Simulation summary

DFT (PBEsol) run on BiTaTe₄ (#166) finished: volume = 29 Å³/atom
PW91 run on InSb (indium antimonide) (#216), lattice parameters set to GaSb values finished: theoretical band gap = 0.5 eV; vs measured: unstrained InSb (ZnS type, F-43m): band gap = 0.17 eV (298 K)
rigid-ion Morse (force field) run on ordered Ba₀.₅Ca₀.₅SnO₃ (#123) finished: shear modulus (Hill average) = 89.58 GPa, Young's modulus (Hill average) = 225.5 GPa, elastic constant C11 = 283.1 GPa, elastic constant C12 = 96.57 GPa, elastic constant C13 = 89.29 GPa, elastic constant C33 = 286.3 GPa
MACE-MPA-0 (machine-learned potential) run on LuTiO₂S (#123) (remark: without LO-TO splitting) finished: highest zone-center phonon frequency = 523 cm-1
CHGNet 0.3.0 (machine-learned potential) run on L12 TaCo₃ (#221), -0.75% equibiaxial strain in (110) finished: volume = 12 Å³/atom; vs measured: unstrained TaCo3 (Pm-3m): volume = 12.36 Å³/atom (diffraction)
HSE06@PBE run on beta′-molybdenum trioxide finished: theoretical band gap = 3.2 eV; vs measured: MoO3 (Pnma): optical gap = 3.05 eV (approximate)
SevenNet-l3i5 (machine-learned potential) run on TiSi2 (Immm) (remark: without LO-TO splitting) finished: highest zone-center phonon frequency = 340 cm-1
DFT (PBE) run on Al₂NP (#156), -1.2% equibiaxial strain in (0001) (remark: without LO-TO splitting) finished: highest zone-center phonon frequency = 624 cm-1
DFT (PBE) run on ZrSiO₄ (zirconium silicate) (#216) finished: shear modulus (Hill average) = 20.06 GPa, Young's modulus (Hill average) = 56.53 GPa, elastic constant C11 = 120.8 GPa, elastic constant C12 = 94.34 GPa, elastic constant C44 = 26.51 GPa; vs measured: ZrSiO4 (zircon, I41/amd): shear modulus = 98.5 GPa (293 K, resonant ultrasound spectroscopy), Young's modulus = 210 GPa
MACE-MPA-0 (machine-learned potential) run on MnS (manganese sulfide) (#194) finished: volume = 17 Å³/atom; vs measured: MnS (F-43m): volume = 21.95 Å³/atom (diffraction)
PET-OMat-S (machine-learned potential) run on akimotoite (magnesium metasilicate) (#148) finished: energy relative to the P21/c structure = 112.3 meV/atom
DFT (r2SCAN) run on cubic perovskite lead metastannate (#221), Pmmm prior to relaxation finished: theoretical smallest direct gap = 2.852 eV; vs measured: PbSnO3 (Fd-3m): band gap = 2.8 eV (powder, UV-vis diffuse reflectance)
DFT (r2SCAN) run on CuLaC2O6 (R-3) (remark: doubtful) finished: hole mass (harmonic mean over directions) = 4.667 m_e
DFT (PBE) run on PtNi₃Ti₂Si₂ (#6), -1.2% [001] uniaxial strain finished: lattice constant a = 4.790 Å, lattice constant b = 4.060 Å, lattice constant c = 5.440 Å, density = 8.248 g/cm³, mean distance to the nearest neighbour = 2.446 Å, shortest distance from Pt to its first shell of neighbours = 2.450 Å
DFT (PBE) run on ZrO2 (Pca21) finished: theoretical smallest direct gap = 4.022 eV; vs measured: ZrO2 (monoclinic, P21/c): smallest direct gap = 5.3 eV (electron energy loss spectroscopy)
DFT (PBE) run on ordered Hf₀.₇₅Zr₀.₂₅Se₂, freestanding sheet, +6% uniaxial strain along the shortest lattice vector, other dimensions fixed finished: electron affinity = 5.0 eV